## SnHgCu₂Te₃S in Cm
GW (G0W0 from HSE06) results
calculated band gap: 0.52 eV

## FrCm₂F₈ in C2/m
HSE06 results
calculated band gap: 0.10 eV

## RuSe₂ in Pa-3, on the r2SCAN structure
G0W0 from PBE results
calculated band gap: 0.61 eV
measured: band gap = 0.9 eV

## PtCoPbO₆ in P-31c
HSE06 results
calculated band gap: 0.46 eV

## GaTlTe₂ in I4/mcm
optB88-vdW results
calculated band gap: 0.39 eV
measured: band gap = 1.2 eV (indirect)

## zircon-type LuVO4 in I41/amd, on the r2SCAN structure
G0W0 from HSE06 results
calculated band gap: 5.26 eV
measured: band gap = 3.8 eV (single crystal)

## enargite-type Cu₃PS₄, on the r2SCAN structure
G0W0 from r²SCAN results
calculated band gap: 2.23 eV

## BaSrTi2O6 in Fm-3m, on the r2SCAN structure
G0W0 from r²SCAN, plus r²SCAN's shift by spin-orbit coupling results
calculated band gap: 3.29 eV
measured: Ba0.5Sr0.5TiO3 (alloy, Pm-3m): optical gap = 3.96 eV (film)

## NiUSi in Pnma
r²SCAN results
calculated band gap: 0.00 eV

## HgCrF6 in P-1
HSE06 results
calculated band gap: 2.92 eV

## orthorhombic VInO₄, on the r2SCAN structure
G0W0 from r²SCAN results
calculated band gap: 5.18 eV

## CsCuZrS3 in Cmcm, on the r2SCAN structure
G0W0 from r²SCAN results
calculated band gap: 1.73 eV
measured: band gap = 1.42 eV (diffuse reflectance)